Computed values

With r²SCAN+D3(BJ)-ATM, we obtain for BaSrPtZn (R3m) a theoretical bandgap energy of 0.00 eV.

Calculations on B2NP (P3m1) (+1% biaxial strain in the (10-10) plane) with rSCAN yield a theoretical bandgap energy of 0.50 eV.

Calculations on MgSnO3 (Cmcm) with HSE06 yield an enthalpy of formation of -1.98 eV per atom.

Calculations on Mn2N (P63/mmc) (at 6 GPa) with HSE06 yield a volume of 8.3 Å^3/atom.

Calculations on GaSb2BAs4 (P3m1) (on the lattice of GaAl2BAs4) with HSE06 yield a DOS near EF (about ±0.2 eV) of 0.372 states/eV per atom.

Calculations on BaSrAlNbO6 (F-43m) with OFR2 yield a volume of 12.1 Å^3/atom.

With r²SCAN+D3(BJ), we obtain for ordered In0.5Ga0.5SeI (Cm) (+0.75% biaxial strain in the (010) plane) an a-axis lattice constant of 15.46 Å, a cell parameter along the b axis of 4.021 Å, a unit-cell parameter c of 7.372 Å, a density ρ of 4.862 g/cc, an average distance from each atom to its closest neighbor of 2.545 Å and a shortest center-to-vertex distance in the In coordination polyhedron of 2.620 Å.

Calculations on ScAl3Ga2N6 (P3m1) with HSE06 yield a density ρ of 4.261 g/cc, an average distance from each atom to its closest neighbor of 1.917 Å, an a-axis lattice constant of 3.189 Å, a unit-cell parameter c of 15.46 Å and a mean distance between the aluminum site and the 4 closest atoms of 1.916 Å.

Calculations on 211 MAX phase V2AlC (-1% uniaxial strain along [11-20]) with r2SCAN yield a DOS near EF (about ±0.2 eV) of 0.538 states/eV per atom, an E(ε) − E(0) of 1.220 meV atom⁻¹ and a uniaxial stress (tension positive) of -3.204 GPa.

With LDA, we obtain for AgBr (F-43m) a volume of 28.0 Å^3/atom. When AgBr (Fm-3m) is measured, the volume is 24.07 Å³/atom (diffraction).

With r2SCAN, we obtain for SnSTe (F-43m) a DOS near EF (about ±0.4 eV) of 0.269 states/eV per atom.

With PBEsol, we obtain for Mo2P3 (P-6m2) a DOS near EF (about ±0.2 eV) of 0.236 states/eV per atom.

With HSE06, we obtain for Zn2CdHgS3Se (Amm2) (+2.25% biaxial strain in the (100) plane) a wavenumber of the lowest-lying optical phonon at the Brillouin zone centre (negative if imaginary) of 33.35 cm-1.

With LDA, we obtain for VCuAl (P4/nmm) a DOS near EF (about ±0.4 eV) of 0.594 states/eV per atom.

With r2SCAN, we obtain for Cu2Si (Immm) a volume of 12.0 Å^3/atom.

Calculations on zincblende AlAs (F-43m) with AFQMC yield a volume of 22.9 Å^3/atom. Measurements on it find a volume of 22.67 Å³/atom (diffraction).

With r2SCAN, we obtain for AuZn5 (P-62m) (at 7.5 GPa) a volume of 13.7 Å^3/atom.

With AM05, we obtain for ordered In0.6Al0.4N (I-4m2) a theoretical bandgap energy of 0.44 eV. Measurements on In0.6Al0.4N (alloy, P63mc) find an optical gap of 2.3 eV (film, 298 K, apparent gap, high residual carrier concentration, optical transmittance).

With TPSS, we obtain for Zr2RuIn (P4/mmm) (at 16 GPa) a volume of 17.8 Å^3/atom.

Calculations on Ba2Cu3 (R-3m) with PBEsol yield a basal-plane resistivity scaling figure of merit (ρ0λ) of 22.34 10⁻¹⁶ Ω m², a bulk resistivity × MFP, c direction of 19.48 10⁻¹⁶ Ω m², a Poisson's ratio (Voigt–Reuss–Hill average) of 0.304, a vL (polycrystal) of 3.065 km s⁻¹, a shear sound speed (polycrystalline) of 1.627 km s⁻¹ and a ΘD (elastic) of 180.3 K.

Calculations on TlGa2Al3As6 (P3m1) with HISS yield an electron band mass of 0.12 m0.

With LDA, we obtain for ZrAuAl2 (P4/mmm) a wavenumber of the lowest-lying optical phonon at the Brillouin zone centre (negative if imaginary) of 89.88 cm-1.

Calculations on ordered In0.5Ga0.25Al0.25As (P3m1) (on the lattice of In2GaAlP4) with r2SCAN (remark: without LO-TO splitting) yield a top zone-centre optical mode of 407 cm-1.

Calculations on ordered Cs2Te0.5Se0.5S2 (Cm) with vdW-DF-cx yield an enthalpy of formation of -0.98 eV per atom.

Calculations on Ca3S2Te (P-3m1) (-2.25% biaxial strain in the (0001) plane, other dimensions held) with PBEsol yield an E(ε) − E(0) of 10.41 meV atom⁻¹ and a half-trace of the in-plane stress tensor (compression negative) of -3.089 GPa.

Calculations on AlIn2AuO6 (P-1) with MACE-MPA-0 (machine-learned potential) (remark: without LO-TO splitting) yield a top zone-centre optical mode of 629 cm-1.

Calculations on Ba2CuO3 (Immm) (-1% uniaxial strain along [001]) with HSE06 yield a DOS near EF (about ±0.2 eV) of 0.088 states/eV per atom, an E(ε) − E(0) of 0.606 meV atom⁻¹ and a uniaxial stress (tension positive) of -1.219 GPa.

Calculations on Cd2SnO4 (Pbam) (-1.2% biaxial strain in the (100) plane) with evGW@r²SCAN yield a theoretical minimum direct band gap of 2.133 eV.

Calculations on SnMoS4 (Cm) with optB88-vdW yield an enthalpy of formation of -0.48 eV per atom.

Calculations on MgYScHfO6 (R3) (-1.2% biaxial strain in the (0001) plane) with MACE-MPA-0+D3(BJ) (machine-learned potential) yield a volume of 12.0 Å^3/atom.

Calculations on SnHgS2 (P-3m1) with PET-OMAD-S (machine-learned potential) yield a VRH shear modulus G of 12.61 GPa, an E_Hill of 32.48 GPa, an elastic constant C11 of 87.55 GPa, an elastic constant C12 of 24.77 GPa, an elastic constant C13 of 8.13 GPa and an elastic constant C33 of 23.58 GPa.

With SCAN+rVV10, we obtain for Zr3Mo (P4/nmm) (remark: doubtful) a DOS near EF (about ±0.2 eV) of 1.432 states/eV per atom.